Calculated properties

We ran HSE on Br substituting for S (site 4 of 4) in CdZn5S6 (R3) (1 in 12) and found that its calculated largest spacing between adjacent energy levels near the Fermi level is 2.669 eV and its calculated highest occupied to lowest unoccupied eigenvalue gap is 0.000 eV.
When P substituting for N (3-fold site) in Zr3N4 (R-3m) (1 in 28) is calculated with DD-r2SCANH, the calculated largest spacing between adjacent energy levels near the Fermi level is 1.938 eV and the calculated highest occupied to lowest unoccupied eigenvalue gap is 1.938 eV. When undoped Zr3N4 (cubic (c-Zr3N4), I-43d) is measured, the band gap is 1.6 eV.
We ran HISS on trigonal AlF6MnTl (P312, No. 149) and found that its calculated largest spacing between adjacent energy levels near the Fermi level is 6.223 eV, its calculated highest occupied to lowest unoccupied eigenvalue gap is 6.223 eV and its maximum atom-resolved spin moment is 4.493 μB.
When triclinic In2S2Se2Zn (P1, No. 1) is calculated with DD-RSH-CAM, the calculated largest spacing between adjacent energy levels near the Fermi level is 2.583 eV and the calculated highest occupied to lowest unoccupied eigenvalue gap is 2.583 eV.
When orthorhombic Ga2MnO8W (Cmmm, No. 65) is calculated with r2SCAN-L, the calculated largest spacing between adjacent energy levels near the Fermi level is 0.785 eV and the calculated highest occupied to lowest unoccupied eigenvalue gap is 0.785 eV.
When Li2SnGeS4 (Cm) is calculated with rev-vdW-DF2, the calculated largest spacing between adjacent energy levels near the Fermi level is 1.900 eV and the calculated highest occupied to lowest unoccupied eigenvalue gap is 1.900 eV.
We ran vdW-DF3-opt1 on Br_Se (site 1 of 2) in tetragonal ordered PbSe0.5Te0.5 (P4/mmm, No. 123) (substitution level 1/6) (remark: doubtful) and found that its calculated largest spacing between adjacent energy levels near the Fermi level is 0.321 eV. Measurements on undoped PbSe0.5Te0.5 (alloy, Fm-3m) find a band gap of 0.3 eV (300 K, optical gap).
We ran GW (G0W0 from r2SCAN) on a neutral S interstitial in In2SeS (P3m1) (36-atom cell) and found that its calculated largest spacing between adjacent energy levels near the Fermi level is 1.469 eV and its calculated highest occupied to lowest unoccupied eigenvalue gap is 1.469 eV.
We ran HSE on Pt_Zn in B1 OZn (substitution level 1/27) and found that its calculated largest spacing between adjacent energy levels near the Fermi level is 1.477 eV and its calculated highest occupied to lowest unoccupied eigenvalue gap is 1.477 eV. Experiment gives undoped OZn (phase not stated) a band gap of 3.37 eV (intrinsic OZn).
We ran DD-r2SCANH on tetragonal PtS (P4_2/m, No. 84) and found that its calculated largest spacing between adjacent energy levels near the Fermi level is 0.877 eV and its calculated highest occupied to lowest unoccupied eigenvalue gap is 0.877 eV. Measurements on PtS (P42/mmc) find a band gap of 0.64 eV (thermal gap).
When Vac_S^0 (site 3 of 4) in orthorhombic ordered Cd0.8Zn0.2S0.8Te0.2 (Imm2, No. 44) (30-atom host supercell) is calculated with HISS, the calculated largest spacing between adjacent energy levels near the Fermi level is 1.900 eV and the calculated highest occupied to lowest unoccupied eigenvalue gap is 1.900 eV.
When Au substituting for Ag (5-fold site) in Ag6GeSO8 (I41/amd) (1 in 12) is calculated with LDA, the calculated largest spacing between adjacent energy levels near the Fermi level is 0.392 eV and the calculated highest occupied to lowest unoccupied eigenvalue gap is 0.246 eV.